r2SCAN+rVV10 gives Mn5P2Se2 (No. 164) a calculated band gap of 0.10 eV.

r2SCAN meta-GGA predicts that V4SiSb2 (No. 140) (ISPIN = 1) has a density of 6.99 g/cm³, a cohesive energy of 4.41 eV/atom and a states at Fermi level of 0.90 per eV per atom.

r2SCAN+U+rVV10 gives AlCrF5 (Immm) (remark: the magnetic order is undecided) a net moment of 0.57 μB per atom.

r2SCAN meta-GGA gives CoAg8O (P4/nmm) a net moment of 0.27 μB per atom.

r2SCAN+U predicts that BaSrCo2O5 (P4/mmm) has an energy of formation of -2.02 eV per atom.

DFT (PBE) gives Ru2As (Pnma) (compare: mixture) a band gap in PBE of 0.00 eV.

r2SCAN meta-GGA gives the yttrium zirconium germanide YZrGe (No. 129) an energy of formation of -0.81 eV per atom.

r2SCAN meta-GGA predicts that the titanium niobium sulfide TiNb3S6 (No. 182) has a density of 4.73 g/cm³, an energy above competing phases of -38 meV/atom, a cohesive energy of 5.64 eV/atom and a states at Fermi level of 0.03 per eV per atom.

r2SCAN+U+rVV10 gives the thallium vanadium chloride TlVCl3 (No. 194) an energy of formation of -1.46 eV per atom.

DFT (PBE) gives the tantalum molybdenum boride Ta2Mo3B4 (No. 59) (ISPIN = 1) an energy of formation of -0.59 eV per atom.

r2SCAN meta-GGA predicts that the calcium copper oxide CaCu3O4 (No. 223) has a density of 5.74 g/cm³, an energy above competing phases of -11 meV/atom and a cohesive energy of 4.54 eV/atom.

r2SCAN+U predicts that Cr3O4 (Immm) has an energy of formation of -2.01 eV per atom. When Cr3O4 (phase not stated) is measured, the formation enthalpy is -1417.5 kJ/mol (298 K).

DFT (PBE) gives intermetallic Cs2SrSn4 (No. 160) a net moment of 0.00 μB per atom.

r2SCAN+U gives Ba4Mn3O10 (Cmce) a density of 6.08 g/cm³ and an energy above competing phases of -10 meV/atom.

HSE06 hybrid DFT gives the thallium lutetium yttrium oxide Tl2LuYO4 (No. 156) a calculated least direct gap of 2.68 eV.

r2SCAN meta-GGA gives the yttrium cobalt boride YCoB4 (No. 65) a bulk modulus of 192 GPa.

r2SCAN meta-GGA predicts that Ru2BP (No. 31) has a calculated band gap of 0.00 eV.

r2SCAN meta-GGA gives the strontium copper germanide SrCuGe (No. 194) a density of 5.30 g/cm³, an energy above competing phases of 18 meV/atom, a cohesive energy of 3.65 eV/atom and a states at Fermi level of 0.74 per eV per atom.

HSE06 hybrid DFT gives SrSi2O2N2 (Cmc21) a calculated least direct gap of 5.43 eV. Experimentally, SrSi2O2N2 (P1) has a band gap of 5.88 eV.

r2SCAN+U predicts that Sr2Fe3O4Cl2 (I4/mmm) has a volume of 18.5 Å³ per atom.

r2SCAN+U predicts that the potassium molybdenum bromide K2MoBr6 (No. 87) has a density of 3.78 g/cm³ and an energy above competing phases of 1 meV/atom.

r2SCAN meta-GGA predicts that CsPdBr3 (Pm-3m) has a density of 5.42 g/cm³, an energy above competing phases of 0 meV/atom and a cohesive energy of 2.86 eV/atom.

r2SCAN meta-GGA predicts that the strontium mercury fluoride Sr2HgF6 (No. 139) has a density of 5.83 g/cm³, an energy above competing phases of 8 meV/atom and a cohesive energy of 4.39 eV/atom.

r2SCAN+rVV10 gives the calcium manganese nickel arsenide Ca3Mn6NiAs6 (No. 1) a density of 5.00 g/cm³, an energy above competing phases of 57 meV/atom and a cohesive energy of 3.97 eV/atom.

r2SCAN meta-GGA gives the zirconium iron germanide Zr3Fe2Ge3 (No. 63) a largest atomic moment of 2.40 μB, a magnetisation of 0.37 T, a size of the spin polarisation at Fermi level of 2 % and a lead of parallel spins over the best other order of 32 meV per magnetic atom.

r2SCAN meta-GGA gives orthorhombic LiInS2 a volume of 22.9 Å³ per atom. In experiments on it, the volume is 22.43 Å³/atom (diffraction).

r2SCAN+U gives the strontium chromium fluoride SrCrF4 (No. 123) a density of 3.69 g/cm³ and an energy above competing phases of 85 meV/atom. In the lab, SrCrF4 (I-4c2) shows a density of 4.07 g/cm³ (X-ray density, X-ray diffraction).

r2SCAN+rVV10 gives EuBO3 (R3m) an energy of formation of -2.94 eV per atom.

r2SCAN meta-GGA predicts that intermetallic EuRhIn (No. 62) has an energy of formation of -0.65 eV per atom.

r2SCAN+U predicts that the cobalt oxide Co5O8 (No. 12) has a volume of 10.2 Å³ per atom.

r2SCAN+rVV10 gives the potassium gold selenide KAu3Se2 (No. 164) a density of 8.10 g/cm³, an energy above competing phases of 47 meV/atom and a cohesive energy of 3.37 eV/atom.

DFT (PBEsol) gives SbO2F (No. 62) a volume of 13.9 Å³ per atom.